Crystal	Space group	System	Method	Remark	Result	observed
MnSn2	I4/mcm	-	r²SCAN	-	formation energy 0.01 eV/atom	formation enthalpy = -27.4 kJ/mol (tetragonal, 298 K)
scheelite LiLuF4	-	-	GGA-PBEsol	-	elastic constant C33 172 GPa; elastic constant C44 40.2 GPa; elastic constant C66 21.3 GPa	-
FeB-type HfSi	-	-	r²SCAN	-	cohesive energy 6.41 eV per atom	-
LaAuSb2	P4/nmm	-	SCAN	-	lattice constant a 4.455 Å; lattice constant c 10.463 Å	a = 4.436, c = 10.432 Å (diffraction)
SrMgF4	P21	-	HSE	-	computed least direct gap 9.04 eV	-
BaNd2CuO5	P4/mbm	on the r2SCAN+D3 structure	HSE	on the structure from r²SCAN+D3	electronic permittivity 4.45	-
Sr2YTaO6	P21/c	-	RPBE	-	formation energy -3.00 eV/atom	-
ceria (CeO2)	Fm-3m	-	PET-OMat (a learned potential that was trained on PBE), at its own relaxed structure and not DFT's	-	formation energy -3.46 eV/atom	formation enthalpy = -1083 kJ/mol (298.15 K)
C15 LuIr2	-	-	r2SCANh	-	volume 17.2 Å³/atom	volume = 17.25 Å³/atom (diffraction)
rock-salt AgF	-	-	vdW-DF2	-	formation energy -1.26 eV/atom	formation enthalpy = -204.6 kJ/mol (298 K)
Ba3Er2P4S16	Pbcn	-	PBE+D3	-	lattice constant a 18.931 Å; lattice constant b 10.171 Å; lattice constant c 12.491 Å	a = 19.078, b = 10.241, c = 12.568 Å (293 K, diffraction, on the paper's own axes)
rock-salt VO	Fm-3m	-	r2SCAN+rVV10	-	spin moment of V 2.03 μB	-
Li2ZnSnSe4	Pc	on the r2SCAN structure	GLLB-SC	-	computed least direct gap 2.95 eV	band gap = 2.0 eV (powder, diffuse reflectance)
MnAl2O4 spinel	-	-	RPBE	-	lattice constant a 8.339 Å	a = 8.258 Å (galaxite, spinel, 298 K, X-ray diffraction)
zircon-type TmPO4	-	-	GGA-PBE	the highest of several in any direction	LO phonon at Γ 1144 cm⁻¹	-
VOCl	Pmmn	-	HSE	-	volume 18.5 Å³/atom	volume = 16.44 Å³/atom (diffraction)
Sc5Sn3	P63/mcm	-	optB86b-vdW	-	lattice constant a 8.384 Å; lattice constant c 6.038 Å	a = 8.35, c = 6.055 Å (diffraction)
LuMnO3	P63cm	-	r2SCAN+D4	-	lattice constant a 5.992 Å; lattice constant c 11.374 Å	a = 6.04, c = 11.395 Å (single crystal, powder X-ray diffraction of ground crystal)
FeB-type YPt	Pnma	-	HSE	-	formation energy -1.38 eV/atom	formation enthalpy = -208 kJ/mol, or -1.078 eV/atom (powder, direct synthesis calorimetry at 1473 K)
pyrite-type OsSe2	-	-	r2SCAN+rVV10	-	volume 17.6 Å³/atom	volume = 17.52 Å³/atom (diffraction)
CuAl2O4	Fd-3m	-	GGA-PBE	-	lattice constant a 8.164 Å	a = 8.086 Å (partly inverse spinel, inversion parameter 0.20)
columbite CaNb2O6	-	-	revPBE	-	electronic permittivity 4.55	-
D03 Fe3Ga	Fm-3m	-	RPBE	-	spin moment of Fe 2.47 μB	ordered moment = 1.7 μB (for Fe)
monoclinic WO3	P21/c	-	PET-OMATPES (a learned potential that was trained on r2SCAN), at its own relaxed structure and not DFT's	-	formation energy -2.25 eV/atom	formation enthalpy = -842.7 kJ/mol, or -2.184 eV/atom (monoclinic, 298 K)